r2SCAN+rVV10 run on ScNb₂VB₄ (Pm) finished: cell volume per atom = 11.1 Å³ per atom
r2SCAN meta-GGA run on Y₃AlP₄ (Pm-3m) finished: cell volume per atom = 21.8 Å³ per atom
SevenNet-0 (machine-learned potential) run on Mg₂CdCaS₄ (Cm) finished: cell volume per atom = 25.7 Å³ per atom
GFN1-xTB (tight binding) run on AlB₃N₄ (Imm2), at 4 GPa finished: cell volume per atom = 9.6 Å³ per atom
GGA-PBEsol run on Ga₄Sn₃Pb (I-42m), at 0.5 GPa finished: cell volume per atom = 23.0 Å³ per atom
PET-OMat-S (machine-learned potential) run on Ga₅AlN₆ (R3), uniaxial strain ε = -1% along [0001] finished: cell volume per atom = 11.5 Å³ per atom
TPSS run on ThCr2Si2-type SrCo₂P₂ (I4/mmm) finished: cell volume per atom = 16.4 Å³ per atom; vs lab value: volume = 16.71 Å³/atom (diffraction)
GGA-PBE run on Pt₂IrNiSi₄ (Pm) finished: cell volume per atom = 14.4 Å³ per atom
rev-vdW-DF2 run on CdGeO₂ (P4mm) finished: cell volume per atom = 14.4 Å³ per atom
BLYP run on Mg₁₄AlSb (P-6m2), (10-10) plane strained biaxially by -3.6% finished: cell volume per atom = 22.3 Å³ per atom
GGA-PBE run on ZnSnCSe (I2₁2₁2₁), uniaxial strain ε = +1.5% along [010] finished: cell volume per atom = 20.0 Å³ per atom
PET-OMat-S (machine-learned potential) run on Bi4Ti3O12 (C2/m) finished: cell volume per atom = 13.4 Å³ per atom; vs lab value: Bi4Ti3O12 (Fmmm): volume = 12.97 Å³/atom (diffraction)